Simulation summary

crystal; space group; case; lab value; theory; remark; calculated energy gap [eV]
In2BSb3; Imm2; +2.4% uniaxial strain along [001], other dimensions held; -; r2SCAN+D4; -; 0.00
rutile MgF2; P42/mnm; +3% biaxial strain in the (001) plane; unstrained MgF2 (P42/mnm): optical gap = 11.8 eV (single crystal); HSE06@PBE; -; 8.90
PbBi2ZrO6; R3, No. 146; R3 ordering, 100% unlike pairs; -; DFT-LDA; -; 2.07
LiLaIn6; P4/mmm, No. 123; +2% uniaxial deformation along [110]; -; DFT-LDA; -; 0.00
Na2LiGa3S3Se3; P31m, No. 157; P31m ordering, 33% unlike pairs; -; HSEsol; -; 1.67
V3Mn3Sn2; Pm, No. 6; +2% uniaxial deformation along [010]; -; SCAN; doubtful; 0.00
Pb3SSeTe; Imm2, No. 44; -; -; PBE0@PBE; -; 1.65
SiO2; P212121, No. 19; biaxially strained by -0.75% in the (100) plane; unstrained SiO2 (α-quartz, P3121): band gap = 8.9 eV; GGA-PBE; -; 5.57
ZnCuSi2; Pmn21, No. 31; lattice fixed to that of CoCuSi2; -; rSCAN; -; 0.00
Ti3Co3PbSi2; P-62m, No. 189; -; -; GGA-PBEsol; -; 0.00
NaEuZn2; P4/mmm, No. 123; -; -; GGA-PBEsol; not the ground state; 0.00
Si2CGe; R3m, No. 160; -0.5% uniaxial deformation along [0001]; -; GGA-PBEsol; -; 0.00
TiHf2O6; C222, No. 21; under +3.6% shear between [100] and [010]; -; r²SCAN; -; 4.80
CaBaZr2O6; P4/mmm; -; -; HSE06@PBE; -; 5.08
Ni4B3; C2/c, No. 15; biaxially strained by +1% in the (100) plane; -; vdW-DF-C09; -; 0.00
CrBr3; R-3, No. 148; -; optical gap = 1.68 eV (4.2 K, optical absorption); r²SCAN; -; 1.81
Pb2CuO2Br; R-3m; -; -; PBE+U; -; 1.89
Tl6SeO6; R-3, No. 148; -; -; GGA-PBE; -; 1.57
Zn4Te3S; P1, No. 1; -; -; GGA-PBEsol; -; 0.65
delta2-MoN; -; (0001)-plane biaxial strain: +2.25%, cell clamped out of plane; unstrained MoN (P63mc): band gap = 0 eV (a metal, no gap); WC; -; 0.00
Mg2ZrTiS6; R3; -3% uniaxial strain along [11-20]; -; HSEsol; -; 1.78
Zn2SiO4; Fd-3m, No. 227; -; Zn2SiO4 (willemite, R-3): band gap = 5.4 eV; r²SCAN; -; 3.27
SrPtZnGa; R3m; -; -; GGA-PBE; -; 0.00
NdNiPdAl3; P63/mmc; -1.5% biaxial strain in the (0001) plane; -; GGA-PBEsol; -; 0.00